## Ti-Mn-Al compound TiMn2Al5 in No. 139
r2SCAN results
cell volume per atom: 14.5 Å³/atom

## chromium titanium tantalum oxide (CrTiTaO6) in No. 102
r²SCAN+U results
cell volume per atom: 10.7 Å³/atom

## molybdenum boride (MoB) in No. 141
PBEsol results
cell volume per atom: 10.2 Å³/atom
experiment: volume = 10.23 Å³/atom (diffraction)

## tungsten oxide (W17O47) in No. 10
r²SCAN+U results
cell volume per atom: 13.6 Å³/atom
experiment: volume = 13.41 Å³/atom (diffraction)

## La2(HPO3)3 in No. 62
r2SCAN results
cell volume per atom: 12.6 Å³/atom
experiment: volume = 12.57 Å³/atom (295 K, diffraction)

## lead zinc titanium oxide (PbZn4Ti5O16) in No. 8
r²SCANh results
cell volume per atom: 11.2 Å³/atom

## barium indium antimonide (Ba2In2Sb3) in No. 12
r²SCAN+rVV10 results
cell volume per atom: 35.5 Å³/atom

## lanthanum bismuth telluride (La5Bi4Te) in No. 71
r2SCAN results
cell volume per atom: 36.4 Å³/atom